DFT results

| Crystal | Symmetry | Theory | Remark | Result | lab value |
|---|---|---|---|---|---|
| Rb2CuCl4 (rubidium tetrachlorocuprate(II)) | Cmce | LAK | - | formation energy -1.8 eV per atom | - |
| ZrW2O8 (zirconium tungstate) | P213 | HSE06, corrected for spin-orbit coupling | - | theoretical E_g (direct) 5.31 eV | band gap 4.0 eV (powder) |
| Cu3SbSe4 | I-42m | DFT (PBEsol) | - | bulk elastic modulus 69 GPa | - |
| rhombohedral nickel subsulphide | - | PBE0 | - | Debye temperature 457 K | - |
| trigonal dilithium hexafluorozirconate | - | B3LYP | without LO-TO splitting | highest optical phonon frequency at Γ 570 1/cm | - |
| CrF2 (chromium difluoride) | P21/c | r2SCAN+D4 | - | theoretical E_g (direct) 1.51 eV | - |
| D022 titanium trialuminide | I4/mmm | BEEF-vdW | - | formation energy -0.4 eV per atom | formation enthalpy -146.4 kJ/mol (DO22, 298 K) |
| Ta5Ge3 | I4/mcm | r2SCAN+rVV10 | - | E_coh 7.18 eV per atom | - |
| ZrCl3 | P63/mcm | optB88-vdW | - | formation energy -2.0 eV per atom | ZrCl3 (phase not stated): formation enthalpy -719.6 kJ/mol |
| LiAlSi2O6 | C2/c | vdW-DF-cx | - | G (polycrystalline average) 80.5 GPa; Young's modulus (isotropic average) 202 GPa; Poisson coefficient ν in the isotropic approximation 0.258; stiffness matrix element C11 216 GPa; stiffness matrix element C12 92.0 GPa; stiffness matrix element C13 98.3 GPa | shear modulus 72 GPa (spodumene, single crystal, 298 K, isotropic average), Poisson's ratio 0.26 (spodumene, isotropic Voigt-Reuss-Hill average from single-crystal elastic constants); LiAlSi2O6 (keatite type, P41212): Young's modulus 118 GPa (ceramic) |
| CsCeCdSe3 | Cmcm | AM05 | - | formation energy -1.3 eV per atom | - |
| szomolnokite (FeSO4·H2O) | C2/c | PBE0 | - | bulk elastic modulus 48 GPa | bulk modulus 45.2 GPa (high-pressure XRD) |